## ferroelectric lithium metatantalate(11-20) slab, 7.8 Å film
PBE results
computed Eg: 3.2 eV
lab value: bulk LiTaO3 (R3c): band gap 4.5 eV (UV absorption edge)

## Ga2TeSe in Cm, sheet, 2 layers
PBE+D3(BJ) results
remark: doubtful
ionization potential: 5.0 eV